DFT results

| crystal | symmetry | system | theory | remark | result | measured |
|---|---|---|---|---|---|---|
| (20-21) MoGa2 surface | P6222, no. 180 | - | DFT-r2SCAN | perhaps lowered by a distortion | surface energy γ 1.38 J m⁻² | - |
| Ca24Ru5ReO36 | P-3, no. 147 | - | DFT-r2SCAN | - | atomic volume 12.7 Å³/atom | - |
| LaNiGeN | P4/nmm, no. 129 | - | DFT-r2SCAN | - | ΔH_f -0.97 eV atom⁻¹ | - |
| Ba2AcPt | Pnma, no. 62 | - | DFT-r2SCAN | - | atomic volume 41.9 Å³/atom | - |
| Sr2MnMoO6 | P21/c | - | DFT-r2SCAN | - | largest atomic magnetic moment 4.01 μ_B; saturation magnetisation μ_0M_s 0.00 T; energy of the lowest non-ferromagnetic order relative to the ferromagnetic state -36 meV per magnetic atom | ordered moment = 4.17 μB (for Mn, 1.8 K, neutron powder diffraction) |
| (100) SrPtSi3 surface | I4mm, no. 107 | - | DFT-r2SCAN | - | work function 3.86 eV | - |
| Sc2InC MAX phase | - | - | DFT-r2SCAN | - | atomic volume 18.6 Å³/atom | - |
| CeMn2Si2 | I4/mmm, no. 139 | - | DFT-r2SCAN | - | ρ 5.71 g cm⁻³; energy above the convex hull of competing phases -67 meV/atom; cohesive energy (E_coh) 4.56 eV atom⁻¹; N(E_F) 0.81 per eV per atom | - |
| Hf2SnSb3 | Pmn21, no. 31 | - | r²SCAN+rVV10 | - | rigidity modulus 63 GPa; Young's modulus 156 GPa | - |
| thortveitite-type Zn2V2O7 | - | - | DFT-HSE06 | - | theoretical minimum direct band gap 3.74 eV | - |
| MgPtSi | Pnma, no. 62 | - | DFT-r2SCAN | - | B_0 132 GPa | - |
| (010) Ni2RhB surface | Cmcm, no. 63 | - | DFT-r2SCAN | - | E_ads(O) from r2SCAN 0.12 eV; E_ads(C) from r2SCAN 1.98 eV; carbon adsorption energy minus oxygen adsorption energy with the r2SCAN meta-GGA functional 1.858 eV | - |
| Y2CrSbO7 | Imma, no. 74 | - | r²SCAN+U | - | ρ 5.82 g cm⁻³; energy above the convex hull of competing phases -13 meV/atom | - |
| Ti4SiN2 | P63/mmc, no. 194 | neutral Va_{N}, N-rich | DFT-r2SCAN | - | formation enthalpy 4.25 eV | - |
| LiRh2Bi | Fm-3m, no. 225 | - | DFT-r2SCAN | - | net magnetic moment μ 0.00 Bohr magnetons per atom | - |
| Lu15ScV16O64 | I-4m2, no. 119 | - | DFT-HSE06 | - | theoretical SOC-corrected band gap 4.46 eV | - |
| Cu2Ga2Te3S | C2, no. 5 | - | DFT-r2SCAN | - | ΔH_f -0.41 eV atom⁻¹ | - |
| La3IrCu5 | P-6m2, no. 187 | - | DFT-r2SCAN | - | atomic volume 20.9 Å³/atom | - |
| BaSrTa2O7 | Cmcm, no. 63 | - | DFT-HSE06 | - | theoretical band gap 4.42 eV | - |
| Mn2Ti3O8 | C2/m, no. 12 | - | r²SCAN+U+rVV10 | - | ΔH_f -2.91 eV atom⁻¹ | - |
| Pb2MgTeO6 | Fm-3m, no. 225 | - | DFT-HSE06 | - | electronic dielectric constant 4.86; lowest Γ-point optical vibrational wavenumber -102 cm-1; frequency of the highest optical mode at the Γ point (LO–TO splitting included) 789 cm-1 | - |
| MnTi15S32 | Cm | - | DFT-HSE06 | - | theoretical band gap 0.37 eV | - |
| ScNbP | Pnma, no. 62 | Cu_{i} | DFT-r2SCAN | - | ΔV on adding one Cu atom 15.9 Å3; M_tot(host cell + one Cu atom) − M_tot(host cell) 0.00 μ_B | - |
| NiNb2O6 | P42/mnm, no. 136 | - | DFT-r2SCAN | - | atomic volume 11.3 Å³/atom | NiNb2O6 (Pbcn): volume = 11.16 Å³/atom (diffraction) |
| (10-11) Ti3SiC2 surface | P63/mmc, no. 194 | - | DFT-r2SCAN | - | surface energy γ 2.32 J m⁻² | - |
| BaCaFeN2 | C2/m | neutral Fe vacancy | DFT-r2SCAN | - | total magnetic moment difference (cell with one vacancy minus perfect cell) 2 μ_B | - |
| orthorhombic-I HfO2 | Pbca, no. 61 | - | DFT-HSE06 | - | theoretical band gap 5.97 eV | HfO2 (monoclinic, P21/c): band gap = 5.7 eV |
| YIr3Ga2 | P6/mmm, no. 191 | - | DFT-r2SCAN | - | B_0 195 GPa | - |
| (14-50) Y3Pd4 surface | R-3, no. 148 | - | DFT-r2SCAN | - | work function 3.52 eV | - |
| Ag2HfTe3 | C2/m | - | HSE06 with spin-orbit coupling | - | theoretical band gap 0.89 eV | - |
| Ga2AlN3 | Imm2, no. 44 | - | DFT-PBEsol | - | theoretical minimum direct band gap 2.42 eV | Ga2AlN3 (alloy, P63mc): band gap = 4.09 eV (film, photoluminescence peak) |
| (011) V20FeSi4C7 surface | Cmm2, no. 35 | - | DFT-r2SCAN | - | surface energy γ 2.72 J m⁻² | - |